r2SCAN+U run on Y2MnO4 (I4/mmm) finished: density = 5.44 g/cm³, energy above competing phases = 181 meV/atom
r²SCAN run on YFe3NiB (P6/mmm) finished: density = 6.89 g/cm³, cohesive energy = 5.02 eV/atom, states at Fermi level = 0.396 per eV per atom
r2SCAN+rVV10 run on Ta14Re2PdSe2 (I4/mmm) finished: lowest plasma frequency of any direction = 1.51 eV, highest plasma frequency of any direction = 5.14 eV, root-mean-square Fermi velocity = 5.21 10⁵ m/s, resistivity times mean free path = 14.6 10⁻¹⁶ Ω m², resistivity times mean free path, along the best axis = 10.1 10⁻¹⁶ Ω m², resistivity times mean free path, along the worst axis = 129.4 10⁻¹⁶ Ω m²
r2SCAN+U run on Ni4MnO5 (C2/c) finished: density = 6.48 g/cm³, energy above competing phases = 8 meV/atom
r²SCAN run on FeTlAs (P4/mmm) finished: volume = 22.3 Å³ per atom
r²SCAN run on Ba4Zn4Pb3Sb4 (P-42m) finished: magnetic moment = 0.00 μB per atom
r2SCANh run on Rb2BiTaO6 (Fm-3m) finished: volume = 13.8 Å³ per atom
r2SCAN+D4 run on VS (Cmcm) finished: mean voltage with Li down to 0.05 V = 0.93 V, capacity for Li down to 0.05 V = 646 mAh/g, change of volume with Li down to 0.05 V = 89 %
r²SCAN run on AcMnGe (P4/nmm) finished: magnetisation μ0M in r2SCAN = 0.00 T
PBE run on LuMoB4 (P-62m) finished: volume = 10.6 Å³ per atom
r²SCAN run on K3VSnAs4 (P21) finished: shear modulus = 9 GPa, Young's modulus = 23 GPa
PBE run on Al2CO (Pna21) finished: shear modulus = 83 GPa, Young's modulus = 209 GPa
r²SCAN run on Na2S (Cmce) finished: calculated least direct gap = 2.80 eV
r²SCAN run on KNi4S4 (I4/m) (remark: the magnetic order is undecided) finished: magnetic moment = 0.10 μB per atom
r2SCAN+U run on quadruple perovskite YCu3Fe4O12 (Im-3) finished: formation energy = -1.61 eV per atom
r²SCAN run on PtTh2Cl2 (P-3m1) finished: formation energy = -1.78 eV per atom
r2SCAN+rVV10 run on CaGdAgS3 (C2/m) finished: magnetic moment = 0.00 μB per atom
PBEsol+U+V (U and V by linear response) run on beta-Co2P2O7 finished: largest moment of an atom by PBEsol+U+V = 2.63 μB
r²SCAN run on Mn4OF6 (P42/nmc) finished: formation energy = -2.70 eV per atom
an independent-particle absorption spectrum (r2SCAN, shifted to HSE06's gap) run on CsGeBr2Cl (Cm), gap: HSE06, wavelength: 589, thickness: 500 finished: calculated height of the onset of absorption above the band gap = 0.05 eV, refractive index at 589 nm = 2.48, birefringence at 589 nm = 0.522
r2SCAN+U run on VF3 (R-3c) finished: formation energy = -3.19 eV per atom; vs measured: formation enthalpy -1263 kJ/mol (quoted experimental enthalpy)
r²SCAN run on Re2OsC (P-3m1) finished: density = 19.61 g/cm³, energy above competing phases = 33 meV/atom, cohesive energy = 7.76 eV/atom, states at Fermi level = 0.34 per eV per atom
r²SCAN run on Li3AuO2 (Ibam) finished: calculated band gap = 1.43 eV
r²SCAN run on MnGaN2 (Pna21) finished: formation energy = -0.42 eV per atom
r²SCAN run on KClO4 (C2/c) finished: density = 2.61 g/cm³, cohesive energy = 2.98 eV/atom; vs measured: KClO4 (rhombic, Pnma): density 2.52 g/cm³ (283 K)
r²SCAN run on Ca2MnPCl3 (P3m1) finished: magnetic moment = 0.00 μB per atom
r²SCAN run on LaIr2 (Fd-3m) finished: energy to give off solid La = 2.34 eV per La atom
r²SCAN run on Ba2In (Pnma) finished: calculated band gap = 0.00 eV
r²SCAN run on NaCaGa2Sn2 (P63/mmc) finished: magnetic moment = 0.00 μB per atom
r²SCAN run on La2Mn3N4 (P-1) finished: formation energy = -1.01 eV per atom
r2SCAN+D4 run on HSF (P-4) finished: magnetic moment = 0.00 μB per atom
r2SCAN+rVV10 run on WO3 (Cmcm) finished: magnetic moment = 0.00 μB per atom